First-principles data

| Formula | Space group | measured | Functional | Volume [Å^3/atom] |
|---|---|---|---|---|
| AlCuY | P-62m | - | DFT (PBEsol) | 19 |
| As2Se3 | C2/m | volume = 23.13 Å³/atom (diffraction) | r2SCAN+D3(BJ) | 24 |
| AlGaIn3P5 | C2221 | - | DFT (r2SCAN) | 23 |
| Cu8Si | I4/mmm | - | r2SCAN+D3(BJ)-ATM | 11 |